Calculated properties

## CsH2I (Pmmn, #59), +2.4% biaxial strain in the (001) plane, other dimensions held
evGW@r²SCAN results
theoretical minimum direct band gap: 7.937 eV

## Pb5S2SeTe2 (C2/m, #12)
B3LYP+SOC results
theoretical minimum direct band gap: 0.622 eV

## BaSr3Hf4O12 (P4/mmm, #123)
DFT-PBEsol results
theoretical minimum direct band gap: 3.833 eV

## Li2HgSnSeTe3 (Cm, #8), +2.4% uniaxial strain along [010], other dimensions held
DD-r²SCANH results
theoretical minimum direct band gap: 1.319 eV

## GaAl2N3 (P4/nmm, #129)
DD-RSH-CAM results
theoretical minimum direct band gap: 4.474 eV
observed: GaAl2N3 (alloy, P63mc): band gap = 4.87 eV (film, optical transmittance and reflectance)

## Cs2GeCl5Br (I4mm, #107)
PBE0 results
theoretical minimum direct band gap: 3.783 eV

## Zr2N2O (I4/mmm, #139)
DD-r²SCANH results
theoretical minimum direct band gap: 3.691 eV

## BaHgS2 (R-3m, #166)
SCAN results
theoretical minimum direct band gap: 3.233 eV

## alpha-stannous sulfide
hybrid DFT (HSE06) results
remark: doubtful: the result may owe much to the strain of another method's geometry
theoretical minimum direct band gap: 1.678 eV
observed: smallest direct gap = 1.3 eV (orthorhombic, approximate)

## Zn2SiGeSe6 (R3, #146)
HSE06+D3(BJ) results
theoretical minimum direct band gap: 1.138 eV

## GeH3Cl (monochlorogermane) (Cmc21, #36)
HSE06+D3 results
theoretical minimum direct band gap: 6.280 eV

## YZr2NbO8 (I-4, #82)
mBEEF results
theoretical minimum direct band gap: 4.099 eV

## Ga6N5As (P31m, #157)
WC results
theoretical minimum direct band gap: 1.023 eV

## Mg4ZnO5 (I4/m, #87), +1% biaxial strain in the (100) plane
DD-PBE0 results
theoretical minimum direct band gap: 6.606 eV

## Pb2SnSSe2 (Imm2, #44)
mBEEF results
theoretical minimum direct band gap: 0.437 eV

## MgZn3Se2Te2 (Amm2)
DFT-PBEsol results
theoretical minimum direct band gap: 0.991 eV

## NaIrS2 (R-3m, #166), on the lattice of AgIrS2
hybrid DFT (HSE06) results
theoretical minimum direct band gap: 1.718 eV

## LiCu3TiSe4 (P-43m, #215)
HISS results
theoretical minimum direct band gap: 2.991 eV
m_h* (harmonic average over directions): 0.574 m_e
G_H: 21.40 GPa
Young's modulus (Voigt–Reuss–Hill average): 55.16 GPa
elastic stiffness coefficient c11: 77.28 GPa
elastic stiffness coefficient c12: 26.74 GPa

## BaPbZr2O6 (Imm2)
HSE12 results
theoretical minimum direct band gap: 5.559 eV

## La2HfZrO7 (Cm, #8), at 5 GPa
DD-PBE0 results
theoretical minimum direct band gap: 4.856 eV

## Cs3NaAu4 (Pm-3m, #221)
r²SCAN-L results
theoretical minimum direct band gap: 1.094 eV

## Cu2ZnSiO4 (C2/m, #12)
hybrid DFT (HSE06) results
theoretical minimum direct band gap: 3.077 eV
m_h* (harmonic average over directions): 1.815 m_e
G_H: 61.81 GPa
Young's modulus (Voigt–Reuss–Hill average): 164.6 GPa
ν_H: 0.332
polycrystalline longitudinal sound velocity: 6.584 km s⁻¹

## BaSWO6 (P3, #143)
DFT (r2SCAN) results
theoretical minimum direct band gap: 3.571 eV

## Cd3ZnSeTe3 (R3m), -0.75% biaxial strain in the (10-10) plane
DFT (LDA) results
theoretical minimum direct band gap: 0.193 eV